DFT results

Pt4Pd2GeSi2 (Immm, #71), uniaxial [010] strain of +1.5% by PBEsol -> cell volume per atom 15.6 Å³ per atom
CdSnO3 (C2/m, #12), uniaxial [010] strain of -2.4% by PBE -> cell volume per atom 14.3 Å³ per atom
Al5GaP6 (P31m, #157), ε_biax = -1.6% in the (0001) plane by PBE -> cell volume per atom 20.4 Å³ per atom
VZrS4 (P2/m) by PBE+D3(BJ) -> cell volume per atom 18.8 Å³ per atom
ordered Sn0.125Si0.875C (R3m, #160), ε_biax = -0.5% in the (0001) plane by PET-OMat-S+D3(BJ) (machine-learned potential) -> cell volume per atom 10.8 Å³ per atom
WMoO6 (Pmma), Pmma order with 67% unlike pairs by vdW-DF2 -> cell volume per atom 14.9 Å³ per atom
HfNb2VC4 (R3m) by PBEsol -> cell volume per atom 10.7 Å³ per atom
Al3BSb2As2 (Pmm2, #25) by PBEsol -> cell volume per atom 23.2 Å³ per atom
ordered Mg0.5Hg0.5I2 (P-4m2, #115), ε_biax = +1.5% in the (001) plane by PBE+D3(BJ) -> cell volume per atom 40.2 Å³ per atom
LiF, uniaxial [001] strain of -0.8% by PET-OMat-S (machine-learned potential) -> cell volume per atom 8.3 Å³ per atom; vs measured: unstrained LiF (Fm-3m): volume = 8.17 Å³/atom (diffraction)
GaP, ε_biax = +2% in the (110) plane by PBEsol -> cell volume per atom 20.7 Å³ per atom; vs measured: unstrained GaP (F-43m): volume = 20.24 Å³/atom (diffraction)
Sc2BiFeO6 (Cm) by PBEsol -> cell volume per atom 16.9 Å³ per atom
Mo3Ru3Al5 (Cm), +1.2% biaxial strain in the (001) plane by LDA -> cell volume per atom 14.4 Å³ per atom
TaW2 (Fmmm, #69), ε_biax = +2.4% in the (001) plane by PBE -> cell volume per atom 17.1 Å³ per atom
PtNiSi2 (P4mm), +3% uniaxial strain along [100] by r2SCAN -> cell volume per atom 13.1 Å³ per atom
IrP2 (P21/c, #14) by LDA -> cell volume per atom 14.9 Å³ per atom
ordered In0.2Ga0.8Sb (R3m, #160), uniaxial [0001] strain of -1.5% by PBEsol -> cell volume per atom 29.6 Å³ per atom
ScPb2TaO6 (Pmm2, #25) by MACE-MPA-0 (machine-learned potential) -> cell volume per atom 14.2 Å³ per atom
ordered Ga0.25Al0.75N (P-43m, #215) by PBEsol+D3 -> cell volume per atom 10.6 Å³ per atom
NiFe (Pm-3m, #221) by PET-OMat-S (machine-learned potential) -> cell volume per atom 11.4 Å³ per atom; vs measured: NiFe (P4/mmm): volume = 11.49 Å³/atom (diffraction)
ordered W0.5Mo0.5 (Cmmm, #65) by AM05 -> cell volume per atom 15.5 Å³ per atom
LaMn2Ge2 (I4/mmm), spins alternating (001) planes by PBEsol -> cell volume per atom 17.5 Å³ per atom
BiTaS4 (P-6m2) by PBE+D3(BJ) -> cell volume per atom 21.3 Å³ per atom
In7GaTe4Se4 (Pm, #6), uniaxial [100] strain of +1% by rev-vdW-DF2 -> cell volume per atom 32.5 Å³ per atom